[HSEsol] ZnCdSiGeAs₄ (I4̄): calculated VBM–CBM gap = 1.4 eV
[HSE06 hybrid DFT] Ni7Zn3 (C2/m), (100) surface, 12.4 Å film: calculated VBM–CBM gap = 0.0 eV
[HSE06 hybrid DFT] lutetium scandium iron carbide (LuScFe₄C₄) (F222): calculated VBM–CBM gap = 0.0 eV
[HSE06 hybrid DFT] Mg₂STe (I4̄2d): calculated VBM–CBM gap = 3.4 eV
[DFT-LDA] Ti₃C₂O (C2/m): calculated VBM–CBM gap = 0.0 eV
[r2SCAN+D3(BJ)-ATM] (100)-oriented AlZnNO surface (Pca2₁), 11.0 Å film: calculated VBM–CBM gap = 2.2 eV
[DFT-LDA] BiSc₄TeSe₂ (I4̄m2): calculated VBM–CBM gap = 0.0 eV
[N12] RhSbSe₄ (C2/m), ultrathin sheet, 1 layer: calculated VBM–CBM gap = 0.8 eV
[HSE06 hybrid DFT] Ir-Co compound IrCo (R3̄m), (101̄1) face, 4.5 Å film: calculated VBM–CBM gap = 0.0 eV
[r2SCAN meta-GGA] potassium zinc phosphide (KZnP) (P6₃/mmc), (112̄0) face, 6.1 Å film: calculated VBM–CBM gap = 1.4 eV
[r2SCAN+SOC] Ca-La-Zn compound CaLa₄Zn₅ (P4/mmm), (110) face, 7.8 Å film: calculated VBM–CBM gap = 0.0 eV
[CAM-B3LYP] LaAsTe (Pnma) (remark: doubtful): calculated VBM–CBM gap = 2.7 eV
[HSE06+D3] H₃CdSI₃ (P1), ultrathin sheet, 1 layer: calculated VBM–CBM gap = 3.9 eV
[HSE06 hybrid DFT] Sr4CaCdN2Bi2 (P4/mmm): calculated VBM–CBM gap = 0.2 eV
[HISS] (110)-oriented m-ZrO₂ surface, 7.3 Å film: calculated VBM–CBM gap = 6.2 eV; vs experimental value: bulk ZrO2 (P21/c): band gap = 5.5 eV
[HSE12s] Pt-Cu-Al compound PtCu₂Al (F4̄3m): calculated VBM–CBM gap = 0.0 eV
[HSE06 hybrid DFT] hafnium molybdenum platinum silicide (Hf₂MoPtSi₂) (Pmn2₁), (100) face, 11.1 Å film: calculated VBM–CBM gap = 0.0 eV
[GGA-PBEsol] cesium silver ruthenium chloride (CsAgRuCl₆) (P312) (remark: doubtful: the gap is so narrow that the bands may be crossed or inverted): calculated VBM–CBM gap = 0.1 eV
[HSE06 hybrid DFT] calcium copper indium silicide (Ca₃CuIn₃Si₂) (P6̄2m), (101̄0) face, 18.7 Å film: calculated VBM–CBM gap = 0.0 eV
[HSE06 hybrid DFT] La4AuAg2Ga (R-3m), (10-10) surface, 4.6 Å film: calculated VBM–CBM gap = 0.0 eV
[optB88-vdW] Hf5TaFe4 (P4/mmm): calculated VBM–CBM gap = 0.0 eV
[HSE06 hybrid DFT] (112̄0)-oriented Sn₂Ge₃SeTe₄ surface (R3m), 8.7 Å film: calculated VBM–CBM gap = 1.2 eV
[r2SCAN meta-GGA] vanadium molybdenum oxide (VMoO₅) (Cm), (010) face, 3.7 Å film: calculated VBM–CBM gap = 0.8 eV; vs experimental value: bulk VMoO5 (P4/n): band gap = 1.6 eV (photoacoustic spectroscopy)
[HSE06 hybrid DFT] (311)-oriented alpha-Sn surface, 5.9 Å film, hydrogen-capped: calculated VBM–CBM gap = 2.0 eV; vs experimental value: bulk Sn (α, Fd-3m): band gap = 0.0 eV (0 K)